DFT results

## SrMg5P4 (space group P-3m1), neutral P vacancy (7-fold site), 40-atom cell
GGA-PBEsol results
remark: doubtful: the k-mesh, or the interpolation on it, may be too coarse
theoretical maximum bandgap in the neighbourhood of the Fermi energy: 0.649 eV
theoretical E_gap (HOMO-LUMO): 0.000 eV

## Ba6Ni5O15 (barium nickel oxide) (space group No. 155)
B3LYP results
theoretical maximum bandgap in the neighbourhood of the Fermi energy: 2.615 eV
theoretical E_gap (HOMO-LUMO): 2.615 eV
largest atomic spin magnetic moment: 1.651 Bohr magnetons

## delafossite AgAlO2 (space group R-3m), Rh substituting for Al, 1 in 13
HSE results
theoretical maximum bandgap in the neighbourhood of the Fermi energy: 2.586 eV
theoretical E_gap (HOMO-LUMO): 2.586 eV
measured: undoped AgAlO2 (3-layer polytype, R-3m): band gap 3.2 eV (powder, diffuse reflectance)

## Ba2Cu2SSe2 (space group No. 12), neutral Se-on-S antisite (Se_S), 28-atom supercell
CAM-B3LYP results
theoretical maximum bandgap in the neighbourhood of the Fermi energy: 4.723 eV
theoretical E_gap (HOMO-LUMO): 4.723 eV

## GaAl4B3N8 (space group No. 8)
r²SCAN results
theoretical maximum bandgap in the neighbourhood of the Fermi energy: 4.678 eV
theoretical E_gap (HOMO-LUMO): 4.678 eV

## Ca3Mg2Cu2P4 (space group P-3m1)
HSE results
theoretical maximum bandgap in the neighbourhood of the Fermi energy: 0.986 eV
theoretical E_gap (HOMO-LUMO): 0.986 eV

## Mg5ZnO6 (magnesium zinc oxide) (space group No. 155)
HSE results
theoretical maximum bandgap in the neighbourhood of the Fermi energy: 4.473 eV
theoretical E_gap (HOMO-LUMO): 4.473 eV

## Cs2BeO2 (cesium beryllium oxide) (space group No. 12), neutral Cs vacancy (V_Cs) (5-fold site), 30-atom supercell
DD-r2SCANH results
theoretical maximum bandgap in the neighbourhood of the Fermi energy: 2.840 eV
theoretical E_gap (HOMO-LUMO): 2.109 eV
total spin moment ms of the cell: 1 Bohr magnetons
largest atomic spin magnetic moment: 0.711 Bohr magnetons

## SbTeSe (space group C2/m)
r²SCAN results
theoretical maximum bandgap in the neighbourhood of the Fermi energy: 0.272 eV
theoretical E_gap (HOMO-LUMO): 0.272 eV

## Hg3Zn5S4Te4 (space group No. 6), substitutional Cl impurity at the Te site (Cl_Te) (site 4 of 4), 1 of 8 replaced
HSE results
theoretical maximum bandgap in the neighbourhood of the Fermi energy: 0.400 eV
theoretical E_gap (HOMO-LUMO): 0.000 eV

## Sc3AlN4 (scandium aluminum nitride) (space group No. 47), substitutional In impurity at the Sc site (In_Sc) (site 2 of 2), 1 of 12 replaced
revPBE0 results
theoretical maximum bandgap in the neighbourhood of the Fermi energy: 2.395 eV
theoretical E_gap (HOMO-LUMO): 2.395 eV

## Ba2In2O5 (barium indium oxide) (space group No. 12), substitutional Ga impurity at the In site (Ga_In), 1 of 8 replaced
r2SCAN+rVV10 results
theoretical maximum bandgap in the neighbourhood of the Fermi energy: 2.306 eV
theoretical E_gap (HOMO-LUMO): 2.306 eV
measured: Ba2In2O5 (Ima2): optical gap 2.94 eV (at an unstated temperature, by diffuse reflectance spectroscopy, on a polycrystal)